Simulation summary

LaDyO3 (P3m1); DFT-r2SCAN; average volume per atom: 15.0 Å3/atom
ScGaTeO6 (P42nm), (100) surface; DFT-r2SCAN; γ<sub>surf</sub>: 1.30 J/m2
tetragonal Ga<sub>8</sub>Cu<sub>2</sub>Ca (I4/mmm); DFT-r2SCAN; current spin polarisation (positive for majority spin): 0.00 %; ħω_p (minimum over directions): 4.17 eV; maximum directional plasma frequency ω<sub>p</sub>,max: 6.30 eV; resistivity scaling figure of merit ρ<sub>0</sub> × λ: 15.2 10⁻¹⁶ Ω m²; ρ × λ (best axis): 12.7 10⁻¹⁶ Ω m²; resistivity–mean free path product along the least favorable axis: 24.5 10⁻¹⁶ Ω m²
orthorhombic NiSmB<sub>4</sub> (Cmmm); DFT-r2SCAN; average volume per atom: 10.4 Å3/atom
rhombohedral Sb (R-3m); rev-vdW-DF2; density: 6.46 g/cm3; decomposition energy (negative if stable): 0 meV/atom; density of states at the Fermi level: 0.06 per eV per atom; vs expt.: density = 6.68 g/cm³ (grey, 293 K)
monoclinic Sn<sub>2</sub>In<sub>8</sub>O<sub>15</sub> (C2/c), (113) surface plane; DFT-r2SCAN; γ<sub>surf</sub>: 0.77 J/m2
trigonal TeSe (P3<sub>1</sub>21); r2SCANh; average volume per atom: 33.4 Å3/atom
cubic In<sub>8</sub>SbAs<sub>7</sub> (F-43m); r2SCAN+rVV10; bulk modulus K: 58 GPa
Dy6ReO12 (P21/c); Boltzmann equation in r2SCAN; off-diagonal share of the lattice thermal conductivity at 300 K from r2SCAN Boltzmann transport: 15.90 %; mean phonon Γ/ω (r2SCAN, 300 K): 2.3 %
tetragonal Mg<sub>4</sub>K<sub>2</sub>SiAs<sub>2</sub> (I4/mmm); DFT-HSE06; calculated band gap E<sub>g</sub>: 1.50 eV
rhombohedral Os<sub>5</sub>Zr<sub>4</sub>Sc (R-3m), spin-orbit: if heavy; the bands' velocities (r2SCAN, with PBEsol's spin-orbit correction); r2SCAN plasma frequency: 4.74 eV
LiSbO2 (Pbcn); G₀W₀@r2SCAN; calculated lowest direct QP bandgap (G0W0, before subtracting the exciton binding energy): 5.41 eV
NiAs-type MgS; r2SCAN+rVV10; net magnetic moment μ: 0.00 μB per atom
Rh3(AsO4)(PO4)2 (Cmcm); DFT-r2SCAN; net magnetic moment μ: 0.00 μB per atom
trigonal Nb<sub>4</sub>C<sub>3</sub>S<sub>2</sub> (P-3m1); vdW-DF3-opt2; net magnetic moment μ: 0.00 μB per atom
hexagonal MoTi<sub>3</sub>N<sub>4</sub> (P6<sub>3</sub>/mmc); DFT-r2SCAN; average volume per atom: 9.7 Å3/atom
tetragonal Cu<sub>2</sub>ThSi<sub>2</sub> (I4/mmm), (112) surface plane; DFT-r2SCAN; E<sub>vac</sub> − E<sub>F</sub>: 4.32 eV
tetragonal GeSi<sub>2</sub>O<sub>6</sub> (P4<sub>3</sub>2<sub>1</sub>2), (001) surface plane; DFT-r2SCAN (remark: may be polar); γ<sub>surf</sub>: 1.74 J/m2
tetragonal ScLaO<sub>3</sub> (P4<sub>2</sub>mc); DFT-HSE06; calculated minimum direct band gap: 5.64 eV; calculated band-gap energy (incl. SOC): 5.63 eV; vs expt.: ScLaO3 (Pnma): band gap = 6.0 eV (onset of optical conductivity)
K2LiAsO4 (P212121); DFT-PBEsol; net magnetic moment μ: 0.00 μB per atom
monoclinic Al<sub>3</sub>GaBa<sub>2</sub>S<sub>8</sub> (Pm); DFT-r2SCAN; E<sub>f</sub>: -1.66 eV/atom
monoclinic Zn<sub>2</sub>AuAg (P2<sub>1</sub>); DFT-r2SCAN; current spin polarisation (positive for majority spin): 0.00 %; ħω_p (minimum over directions): 6.72 eV; maximum directional plasma frequency ω<sub>p</sub>,max: 7.41 eV; resistivity scaling figure of merit ρ<sub>0</sub> × λ: 11.4 10⁻¹⁶ Ω m²; ρ × λ (best axis): 10.4 10⁻¹⁶ Ω m²; resistivity–mean free path product along the least favorable axis: 12.3 10⁻¹⁶ Ω m²
monoclinic Ca<sub>4</sub>SbBr<sub>5</sub> (C2/m); r2SCAN+rVV10; average volume per atom: 32.5 Å3/atom
tetragonal Ga<sub>2</sub>InLi (P4/mmm), (110) surface plane; DFT-r2SCAN; E<sub>vac</sub> − E<sub>F</sub>: 4.03 eV
triclinic Au<sub>5</sub>Gd<sub>3</sub>O<sub>12</sub> (P-1); DFT-r2SCAN; G-modulus: 53 GPa; elastic modulus: 139 GPa
trigonal Ru<sub>6</sub>Ba<sub>10</sub>O<sub>31</sub> (P31m); DFT-r2SCAN; E<sub>f</sub>: -1.93 eV/atom
tetragonal V<sub>2</sub>O<sub>5</sub> (P4<sub>2</sub>/m); r2SCAN+U, harmonic; minimum Γ-point optical phonon frequency using r2SCAN with a Hubbard U correction (imaginary modes negative): 90 cm⁻¹; highest zone-centre mode frequency from r²SCAN+U, neglecting LO–TO splitting: 1117 cm⁻¹; lowest vibrational frequency among modes that double the unit cell (r2SCAN with Hubbard U, negative for an unstable mode): 57 cm⁻¹; largest imaginary phonon frequency (r2SCAN+U, reported as negative, 0 if none): 0 cm⁻¹; maximum phonon frequency ω<sub>max</sub> calculated with r²SCAN+U: 1125 cm⁻¹; average phonon frequency (r2SCAN+U): 422 cm⁻¹; vs expt.: V2O5 (Pmmn): highest zone-centre phonon = 992 cm⁻¹ (Raman spectroscopy)
tetragonal SnGaInCdP<sub>4</sub> (I-4); HSE06+D3; calculated band gap E<sub>g</sub>: 1.62 eV
tetragonal Os<sub>3</sub>RuTi<sub>4</sub> (P4/mmm); the Boltzmann equation for a metal (on r2SCAN's electron-phonon coupling, with PBEsol's spin-orbit correction); conduction-electron mean free path at 300 K calculated with r2SCAN plus any correction for spin-orbit interaction: 44.3 nm; resistivity due to phonon scattering at 300 K, calculated with the r2SCAN functional and any correction for spin-orbit interaction: 7.14 μΩ·cm; ρ(300 K) for 8 nm × 8 nm wire (r2SCAN, SOC-corrected where applicable): 37.6 μΩ·cm; Drude scattering time τ at 300 K: 61.8 fs; r2SCAN electrical resistivity anisotropy ratio (max/min, including any SOC correction): 1.01; electrical resistivity due to phonon scattering at 300 K in the direction of highest conductivity (r²SCAN plus any spin-orbit coupling correction): 7.09 μΩ·cm
orthorhombic AlAuLi<sub>2</sub>As<sub>2</sub> (Pna2<sub>1</sub>), (310) surface plane; DFT-r2SCAN; γ<sub>surf</sub>: 0.55 J/m2
hexagonal TiHf<sub>3</sub> (P-6m2); DFT-r2SCAN; E<sub>f</sub>: 0.03 eV/atom
triclinic Ti<sub>7</sub>AlLa<sub>4</sub>Ba<sub>4</sub>O<sub>21</sub>N<sub>3</sub> (P1), (1-10) surface plane; DFT-r2SCAN; γ<sub>surf</sub>: 1.08 J/m2